Computed values

PBEsol predicts that neutral zirconium on the silver site in Zr5Ag (space group P4/mmm) (24-site supercell) has an electronic DOS in a window of about ±0.4 eV centered on the Fermi energy of 1.220 states/eV per atom. BEEF-vdW gives CsLiZrF6(11-20) surface (space group P312) (film 8.2 angstroms in thickness) an electron affinity χ of 2.91 eV. SevenNet-0 (machine-learned potential) predicts that Lu2Au2Sn (space group P4_2/mnm) (remark: without LO-TO splitting) has an ω_max(Γ) of 132 cm^-1. r2SCAN predicts that Cs2AgPbBr5Cl (space group I4mm) has a cell volume per atom of 35.0 Å3/atom. PET-MAD-S 1.6 (machine-learned potential) predicts that scandium monogermanide (space group Pnma) has a cell volume per atom of 19.1 Å3/atom. PBEsol gives Zr4ZnIn(010) surface (space group C2/m) (film 7.8 angstroms in thickness) a work function Φ of 3.61 eV. HSE06+D3(BJ) predicts that WMo2S5Te (space group Cm) has a calculated E_gap of 1.37 eV. r2SCAN gives Al2B3P4As(11-20) surface (space group R3m) (film 5.2 angstroms in thickness) (remark: doubtful: the cells may differ in a second way, such as a distortion that only some of them made, so their differences needn't come from the stated change) a minimum distance between any two atoms of 1.829 angstrom. DD-RSH-CAM gives gallium replacing tin in SnSSe (space group P6_3mc) (sublattice concentration 1/8) (remark: doubtful) a calculated widest gap in the density of states around E_F of 0.754 eV, a total magnetization of the cell of 1 Bohr magnetons and a largest on-site spin moment of 0.228 Bohr magnetons. As measured, SnSSe (alloy, P-3m1) has a band gap of 1.59 eV (nanostructure, diffuse reflectance). HSE06 predicts that neutral gallium on the yttrium site (8-fold site) in Y10Ga3As3 (space group P-62m) (32-atom simulation cell, with respect to the elemental phases) (remark: doubtful: it includes the strain energy of another functional's geometry) has an energy of formation of 0.82 eV. r2SCAN gives In2PAs(010) surface (space group Pmc2_1) (film 21.9 angstroms in thickness) an ionization potential (IP) of 5.11 eV. BEEF-vdW gives Sr5CaAs4P2 (space group Amm2) (remark: doubtful: it includes the strain energy of another functional's geometry) a formation energy per atom of -1.09 eV atom⁻¹. PBEsol gives gallium replacing aluminum (site 1 of 2) in Nb12MoAl3 (space group Pmmm) (sublattice concentration 1/6) an electronic DOS in a window of about ±0.4 eV centered on the Fermi energy of 0.993 states/eV per atom. r2SCAN+rVV10 gives Ni substituting for Fe (site 5 of 5) in Mn2Fe5Co (space group R3m) (20% Ni) an electronic DOS in a window of about ±0.4 eV centered on the Fermi energy of 1.512 states/eV per atom. HSE06 predicts that RbCaCO3F (space group P-6m2) has a calculated smallest direct gap of 6.080 eV. r2SCAN predicts that Mg4PdAg2Si (space group C2/m) has an electronic DOS in a window of about ±0.4 eV centered on the Fermi energy of 0.275 states/eV per atom.